Calculated properties

crystal & space group & case & method & elastic stiffness constant C33 [GPa] & elastic stiffness constant C44 [GPa] & elastic stiffness constant C66 [GPa] & observed \\
\hline
rock-salt TaC & - & - & rVV10 & 692 & 167 & 167 & C44 = 153 GPa (B1, single crystal, ultrasonics) \\
MAX-phase Ti2GaN & - & - & revPBE+D3 & 324 & 143 & 125 & - \\
hexagonal WC & P-6m2 & - & OFR2 & 958 & 307 & 237 & C33 = 972 GPa (single crystal), C44 = 328 GPa (single crystal) \\
AuIn2 & Fm-3m & - & RPBE & 66.0 & 17.5 & 17.5 & - \\
rock-salt SmTe & Fm-3m & explicit 4f valence electrons & PBEsol+U & 97.7 & 15.7 & 15.7 & - \\
PrAlO3 & R-3c & - & optB86b-vdW & 406 & 123 & 110 & - \\
B2 RuAl & - & - & r2SCAN+D4 & 355 & 138 & 138 & - \\
YbAgGe & P-62m & - & vdW-DF-cx & 109 & 56.0 & 34.1 & C33 = 39.7 GPa (hexagonal, single crystal, 4.2 K, zero field, ultrasonic phase comparison), C44 = 34.4 GPa (single crystal, 4.2 K, zero magnetic field, ultrasonic phase comparison), C66 = 25 GPa (single crystal, 4.2 K, zero magnetic field, ultrasonic phase comparison) \\
corundum-type V2O3 & R-3c & - & BLYP & 322 & 118 & 84.0 & C33 = 332 GPa (trigonal, single crystal, 293 K, ultrasonic), C44 = 80 GPa (trigonal, single crystal, 293 K, ultrasonic) \\
thorianite (ThO2) & - & - & BLYP & 336 & 63.5 & 63.5 & C44 = 79.43 GPa (single crystal) \\
CoSb3 & Im-3 & - & rev-vdW-DF2 & 188 & 50.2 & 50.2 & - \\
cubic RbCaF3 & - & - & BLYP & 95.3 & 19.7 & 19.7 & - \\
Ag & - & - & rev-vdW-DF2 & 125 & 46.2 & 46.2 & C44 = 46.1 GPa (single crystal) \\
BaMn2P2 & I4/mmm & - & optB88-vdW & 90.7 & 36.3 & 47.0 & - \\
hydroxyl topaz (Al2SiO4(OH)2) & Pnma & - & rev-vdW-DF2 & 260 & 107 & 93.7 & - \\
Bi12GeO20 & I23 & - & r2SCAN+rVV10 & 140 & 28.4 & 28.4 & C44 = 25.5 GPa (cubic, single crystal) \\
Cr3C2 & Pnma & - & rVV10 & 472 & 224 & 233 & - \\
Re2C & P63/mmc & - & revPBE & 917 & 245 & 248 & - \\
EuO & Fm-3m & - & RPBE & 168 & 53.9 & 53.9 & C44 = 54.2 GPa (78 K) \\
Fe2As & P4/nmm & - & vdW-DF3-opt2 & 313 & 23.5 & 59.4 & - \\
fcc Ca & Fm-3m & - & PBE+D3 & 22.9 & 12.6 & 12.6 & C44 = 14 GPa (single crystal) \\
CeRhIn5 & P4/mmm & - & DFT (PBEsol) & 138 & 48.5 & 41.7 & C33 = 141.4 GPa (tetragonal HoCoGa5 type, single crystal, 300 K, resonant ultrasound spectroscopy), C44 = 43.4 GPa (tetragonal HoCoGa5 type, single crystal, 300 K, resonant ultrasound spectroscopy), C66 = 41.8 GPa (tetragonal HoCoGa5 type, single crystal, 300 K, resonant ultrasound spectroscopy) \\
chalcopyrite ZnGeAs2 & I-42d & - & DFT-LDA & 112 & 56.0 & 55.4 & - \\
orthorhombic SnSe & Pnma & - & AM05 & 35.8 & 37.7 & 17.9 & - \\
orthorhombic perovskite ScAlO3 & - & - & rVV10 & 376 & 113 & 148 & - \\
tetragonal spinel Mn3O4 & - & - & optB88-vdW & 146 & 43.7 & 25.7 & - \\
Hf2SnC MAX phase & P6_3/mmc & - & r2SCAN meta-GGA & 273 & 105 & 95.8 & - \\
Cu3SbSe4 & I-42m & - & RPBE & 66.7 & 26.3 & 24.8 & - \\
Ni3Sn4 & C2/m & - & OFR2 & 187 & 67.7 & 50.7 & - \\
magnetite (Fe3O4) & Fd-3m & - & BEEF-vdW & 222 & 57.7 & 57.7 & C44 = 95.5 GPa (magnetite, spinel, single crystal, 298 K) \\
LaNiO2 & P4/mmm & - & revTPSS & 247 & 50.4 & 80.0 & - \\
KAl3(SO4)2(OH)6 & R-3m & - & revTPSS & 57.4 & 36.5 & 65.3 & - \\